First-principles data

[mBEEF] β-Y2Si2O7 (C2/m): V/N = 13.1 Å³/atom; vs observed: volume = 12.91 Å³/atom (100 K, diffraction)
[WC] AgAuIn2 (P-3m1): DOS within ~0.2 eV of E_F = 0.421 states/eV per atom, average band velocity magnitude at E_F = 10.10 10⁵ m/s
[r2SCAN] ZrAu (Pmma): electrical resistivity at 300 K = 45.5 micro-ohm cm
[AM05] BaRu2C2 (I4/mmm, no. 139), on the lattice of BaFe2C2: lowest zone-center optical phonon frequency (negative if imaginary) = 105.3 cm⁻¹
[AM05] Sr5Ga (P4/mmm, no. 123): V/N = 44.3 Å³/atom
[PBEsol] Gd3Na2InS6 (C2/m): calculated E_gap = 0.70 eV
[r2SCAN] RbMg4P2Sb (P4/mmm, no. 123): lowest zone-center optical phonon frequency (negative if imaginary) = 27.42 cm⁻¹, average lattice thermal conductivity at 300 K = 1.790 W m⁻¹ K⁻¹, κ_L (⊥ c, 300 K) = 2.490 W m⁻¹ K⁻¹, c-axis lattice thermal conductivity at 300 K = 0.390 W m⁻¹ K⁻¹, κ_l,avg (300 K, no isotope scattering) = 1.845 W m⁻¹ K⁻¹
[SevenNet-l3i5 (machine-learned potential)] Y2BiTe (R-3m) (remark: without LO-TO splitting): ω_max(Γ) = 117 cm⁻¹
[r2SCAN] Sc4In3N7 (R3m, no. 160), -3% uniaxial strain along [0001]: energy relative to the unstrained structure = 12.07 meV atom⁻¹, longitudinal stress in uniaxial tension (+) or compression (−) = -10.71 GPa
[LAK] YTiB4 (Pmmm, no. 47): DOS within ~0.4 eV of E_F = 0.220 states/eV per atom
[rVV10] ZrHf2SSe5 (P3m1): heat of formation = -1.36 eV per atom
[LDA+SOC] Sr2PtH4 (I4/mmm, no. 139), +2% biaxial strain in the (001) plane: V/N = 13.8 Å³/atom
[PBEsol] Au4In3 (I4/mmm, no. 139) (remark: without LO-TO splitting): ω_max(Γ) = 181 cm⁻¹
[PET-OMat-S (machine-learned potential)] Mg3Hg3S4Se2 (P4mm, no. 99): V/N = 21.1 Å³/atom
[SevenNet-0 (machine-learned potential)] VMn2Zn (P4/mmm, no. 123) (remark: doubtful: it relaxed to a cell whose proportions differ from the given one's by over 8%): V/N = 12.6 Å³/atom
[SevenNet-0 (machine-learned potential)] TaRhPtPd (I-4m2, no. 119): lowest zone-center optical phonon frequency (negative if imaginary) = 50.03 cm⁻¹
[r2SCAN] HfNbC2 (R-3m), +3% biaxial strain in the (11-20) plane: average band velocity magnitude at E_F = 6.340 10⁵ m/s, Drude plasma energy ħω_p averaged over directions = 5.730 eV, orientationally averaged ρλ figure of merit = 10.44 10⁻¹⁶ Ω m², energy relative to the unstrained structure = 38.34 meV atom⁻¹, ⟨σ_∥⟩ (tension positive) = 16.62 GPa
[HSE06] FeMn3B2 (Fmm2, no. 42), +2% biaxial strain in the (001) plane: lowest zone-center optical phonon frequency (negative if imaginary) = 138.2 cm⁻¹
[HSE06] Y2Se3 (C2/m), +3% biaxial strain in the (001) plane (remark: without LO-TO splitting): ω_max(Γ) = 217 cm⁻¹
[PBEsol] ZrTiSi (I4/mmm) (remark: without LO-TO splitting): ω_max(Γ) = 345 cm⁻¹
[HSE06] Si3CSn2 (Imm2, no. 44), +1.5% biaxial strain in the (100) plane, other dimensions held: DOS within ~0.2 eV of E_F = 0.073 states/eV per atom, energy relative to the unstrained structure = 6.375 meV atom⁻¹, ⟨σ_∥⟩ (tension positive) = 3.184 GPa
[PBEsol] TaZrCGe (P-6m2, no. 187): DOS within ~0.2 eV of E_F = 0.530 states/eV per atom, shear modulus (VRH average) = 62.75 GPa, E_VRH = 169.6 GPa, second-order elastic constant C11 = 227.5 GPa, second-order elastic constant C12 = 175.8 GPa, second-order elastic constant C13 = 157.4 GPa
[PET-OMat-S (machine-learned potential)] PtS (P42/mmc), -2.4% biaxial strain in the (110) plane: lowest zone-center optical phonon frequency (negative if imaginary) = 104.9 cm⁻¹
[SCAN+rVV10] YSF (P63mc): calculated E_g (direct) = 3.840 eV
[HSE06] Ga2NP (Pmn2_1, no. 31): calculated E_g (direct) = 0.349 eV
[r2SCAN] Sb2Te5 (Fdd2, no. 43) (remark: doubtful): harmonic mean of the directional hole effective masses = 0.538 m_0
[TPSS] ordered Lu2Se2.5S0.5 (Pm, no. 6): electron effective mass = 0.62 m_0
[r2SCAN] LaYMo2N6 (Pm, no. 6) (remark: doubtful: the cell and its end members may not have kept one structure): enthalpy of mixing ΔH_mix from the P21/m end members YMoN3 and LaMoN3 = 18.12 meV atom⁻¹
[vdW-DF2] HgSbP (P3m1, no. 156): calculated E_gap = 0.70 eV
[PET-OMAD-S+D3(BJ) (machine-learned potential)] Y6MoO12 (R-3): V/N = 13.0 Å³/atom
[HSE06+D3] Li2SnI6 (R-3, no. 148): calculated E_gap = 1.94 eV
[r2SCAN] LaInS3 (Pnma, no. 62): V/N = 23.6 Å³/atom